First-principles data

Al2 La1 O6 Y1 (R32), -0.75% (101̄0) biaxial strain
functional: PBE0@PBE
calculated electronic band gap: 7.35 eV

O6 Sr2 Ti1 Zr1 (P4/mcc), +3% (001) biaxial strain
functional: HSE06
calculated electronic band gap: 3.94 eV

Si2 Sn2 Sr1 V1 (Amm2), fixed SrTiSn₂Si₂ cell
functional: PBEsol
calculated electronic band gap: 0.00 eV

Bi2 Ge1 S2 Te2 (R3m)
functional: rev-vdW-DF2
remark: doubtful: the k-points may have missed a band edge, or a crossing of bands
calculated electronic band gap: 0.16 eV

Ge1 O4 Si1 (P3), P3 configuration, 50% heteroatomic pairs
functional: HSE06@PBE
calculated electronic band gap: 5.51 eV

orthorhombic nickel germanide, -3% (010) biaxial strain
functional: LDA
calculated electronic band gap: 0.00 eV

B1 Ga1 P2 (P4̄m2), P = 10 GPa
functional: WC
calculated electronic band gap: 0.00 eV

Ga2 In3 N6 Sc1 (C2/m), uniaxial strain ε = +3% along [001]
functional: WC
calculated electronic band gap: 0.84 eV

AlPO4 (I-4), +2% biaxial strain in the (001) plane
functional: GW (G₀W₀@PBE)
calculated electronic band gap: 8.96 eV
experiment: unstrained AlPO4 (phase not stated): optical gap 8.1 eV

YAl2N3 (Immm), on the lattice of YSc2N3
functional: r2SCAN
calculated electronic band gap: 1.50 eV

Co2 Ru1 Si6 (Immm)
functional: RPBE
calculated electronic band gap: 0.00 eV

Al1 In1 P2 (P3m1), +1% (0001) biaxial strain
functional: PBE+D3(BJ)
calculated electronic band gap: 1.21 eV
experiment: Al0.5In0.5P (alloy, F-43m): smallest direct gap 2.69 eV (film, 5 K)

CsCl-type sodium chloride
functional: GW (G₀W₀@PBE)
calculated electronic band gap: 6.66 eV
experiment: NaCl (NaCl type, Fm-3m): band gap 8.5 eV

Pb2BiTaO6 (Amm2)
functional: LDA
calculated electronic band gap: 1.70 eV

Ge1 Na4 O6 Si1 (Cm), P = 9 GPa
functional: PBEsol0
calculated electronic band gap: 6.11 eV

cuprite (cuprous oxide)
functional: HSE03
calculated electronic band gap: 1.84 eV
experiment: band gap 2.17 eV

Al1 Ga1 O6 Sc2 (P6̄m2)
functional: PBE
calculated electronic band gap: 3.27 eV

3R-tungsten disulfide (R3m)
functional: GW (G₀W₀@PBEsol)
calculated electronic band gap: 1.28 eV
experiment: optical gap 2.07 eV (3R)

tetragonal lithium indium oxide, uniaxial strain ε = -2% along [001]
functional: HSE06@PBE
calculated electronic band gap: 3.41 eV
experiment: unstrained LiInO2 (tetragonal, I41/amd): band gap 4.0 eV (powder, UV-vis diffuse reflectance)

S1 Sn2 Te1 (Cm)
functional: HSE06
remark: doubtful: the step to a band edge, which was taken from another method's bands, may not hold here
calculated electronic band gap: 0.00 eV

Al1 Bi2 Fe1 O6 (R3), +2% (0001) biaxial strain
functional: LAK
remark: not the ground state
calculated electronic band gap: 1.88 eV

ZnSiN₂ (zinc silicon nitride) (R3m), P = 15 GPa
functional: r2SCAN
calculated electronic band gap: 1.40 eV

TaNb2AsO10 (Pm), at 16 GPa
functional: HSE06@PBE
calculated electronic band gap: 2.19 eV

Hf1 O4 Zr1 (P2/c)
functional: r2SCAN
calculated electronic band gap: 4.72 eV